Computed values

crystal, space group, case, theory, volume [Å³/atom], experiment
Zn4HgCd3Se8, R3m, under 6 GPa, PBEsol, 23.2, -
niobium disulfide, R-3m, -, rev-vdW-DF2, 19.8, -
MgScAlTe4, I-4, +0.5% uniaxial strain along [110], SevenNet-0 (machine-learned potential), 35.0, -
cadmium metasilicate, Pmma, -, r²SCAN+rVV10, 12.3, "CdSiO3 (P21/c): volume = 12.62 Å³/atom (293 K, diffraction)"